At the DFT (PBEsol) level, Ge5C (space group I-4m2) shows a volume of 18.8 Å³/atom.
According to DFT (PBEsol), LaMg3 intermetallic (space group No. 225) has a volume of 25.6 Å³/atom. Measurements on it find a volume of 26.16 Å³/atom (diffraction).
At the MACE-MPA-0 (machine-learned potential) level, LaPd2Ge2 (space group I4/mmm) shows a volume of 19.7 Å³/atom.
At the DFT (PBEsol) level, GaAlN2 (gallium aluminum nitride) (space group No. 123) (uniaxial [001] strain of -3%) shows a volume of 8.8 Å³/atom.
According to DFT (PBEsol), rutile SnO2 (space group P42/mnm) (+0.75% biaxial strain in the (001) plane) has a volume of 12.4 Å³/atom. In the lab, unstrained SnO2 (P42/mnm) shows a volume of 11.92 Å³/atom (diffraction).
At the DFT (PBEsol) level, tetragonal zirconium(II) hydride shows a volume of 8.9 Å³/atom. As measured, ZrH2 (I4/mmm) has a volume of 9.25 Å³/atom (diffraction).
At the DFT (PBEsol) level, cubic antiperovskite Ca3NSb shows a volume of 22.1 Å³/atom. Experimentally, it has a volume of 22.87 Å³/atom (diffraction).
At the DFT-LDA level, rock salt strontium monotelluride (space group No. 225) shows a volume of 34.8 Å³/atom.
At the r2SCAN meta-GGA level, CuAl (space group P4/mmm) shows a volume of 13.0 Å³/atom. In the lab, CuAl (C2/m) shows a volume of 14.03 Å³/atom (diffraction).
According to PW91, rock-salt ScAs (space group Fm-3m) (at 2 GPa) has a volume of 20.3 Å³/atom. Measurements on ScAs (Fm-3m) at ambient pressure find a volume of 20.39 Å³/atom (diffraction).
According to EAM (force field), L12 PtPd3 (space group No. 221) has a volume of 14.6 Å³/atom.
According to SevenNet-l3i5 (machine-learned potential), Pt (platinum) (space group No. 225) (+1.5% (001) biaxial strain) has a volume of 15.8 Å³/atom. When unstrained Pt (Fm-3m) is measured, the volume is 15.09 Å³/atom (diffraction).
At the DFT (PBEsol) level, TlBiS2 (thallium bismuth disulfide) (space group No. 166) shows a volume of 26.1 Å³/atom. Experimentally, it has a volume of 26.59 Å³/atom (295 K, diffraction).
According to PET-OMAD-S (machine-learned potential), K2MoO4 (space group Fd-3m) has a volume of 17.3 Å³/atom. Experiment gives K2MoO4 (C2/m) a volume of 18.21 Å³/atom (diffraction).
At the DFT (PBEsol) level, AlB2-type ZrB2 (space group P6/mmm) (at 7.5 GPa) shows a volume of 9.8 Å³/atom. Experimentally, ZrB2 (P6/mmm) at ambient pressure has a volume of 10.18 Å³/atom (diffraction).
At the PET-OMAD-S (machine-learned potential) level, rock-salt YSb (space group Fm-3m) shows a volume of 28.6 Å³/atom. Experimentally, YSb (Fm-3m) has a volume of 29.28 Å³/atom (diffraction).
According to SCAN, Al2PSb (space group P-4m2) (at 4 GPa) has a volume of 23.3 Å³/atom.
According to r2SCAN meta-GGA, Hf2Pd intermetallic (space group No. 139) (+1% (001) biaxial strain) has a volume of 19.4 Å³/atom. Experimentally, unstrained Hf2Pd (I4/mmm) has a volume of 19.48 Å³/atom (diffraction).
According to DFT (PBEsol), cubic barium difluoride (space group No. 225) has a volume of 19.2 Å³/atom. In the lab, it shows a volume of 19.86 Å³/atom (diffraction).
According to PET-OMAD-S (machine-learned potential), Sr (space group Fm-3m) has a volume of 52.0 Å³/atom. Measurements on it find a volume of 56.32 Å³/atom (diffraction).
At the DFT (PBEsol) level, NiAs-type ZrTe (space group P63/mmc) shows a volume of 23.2 Å³/atom. When ZrTe (P63/mmc) is measured, the volume is 22.75 Å³/atom (diffraction).
According to DFT (PBEsol), hexagonal close-packed elemental ruthenium (pressure: 3 GPa) has a volume of 13.2 Å³/atom. When Ru (P63/mmc) at ambient pressure is measured, the volume is 13.57 Å³/atom (diffraction).
At the rev-vdW-DF2 level, CaPbS2 (calcium lead sulfide) (space group No. 123) shows a volume of 25.4 Å³/atom.
According to r2SCAN meta-GGA, RuRh3 intermetallic (space group No. 221) has a volume of 13.7 Å³/atom.
At the PW91 level, Al2Ir intermetallic (space group No. 123) shows a volume of 17.5 Å³/atom.
At the r2SCAN meta-GGA level, HfSiC2 (space group No. 115) (+1% (001) biaxial strain) shows a volume of 13.2 Å³/atom.
At the DFT (PBEsol) level, delafossite CuAlO2 (space group R-3m) shows a volume of 9.9 Å³/atom. In experiments on it, the volume is 10.04 Å³/atom (diffraction).
According to DFT (PBE), O3-RhNaO2 (space group No. 166) has a volume of 11.3 Å³/atom. As measured, it has a volume of 10.75 Å³/atom (diffraction).
According to SevenNet-0 (machine-learned potential), MoCo2Al intermetallic (space group No. 123) has a volume of 12.3 Å³/atom.
At the DFT (PBE) level, NaCl-type scandium monoantimonide shows a volume of 25.4 Å³/atom. When it is measured, the volume is 25.14 Å³/atom (diffraction).
At the DFT (PBEsol) level, TiZr3N4 (titanium zirconium nitride) (space group No. 123) shows a volume of 11.3 Å³/atom.
According to r2SCAN meta-GGA, shandite-type Ni3Sn2S2 (space group R-3m) (+0.75% biaxial strain in the (0001) plane) has a volume of 16.5 Å³/atom. In experiments on unstrained Ni3Sn2S2 (R-3m), the volume is 16.19 Å³/atom (diffraction).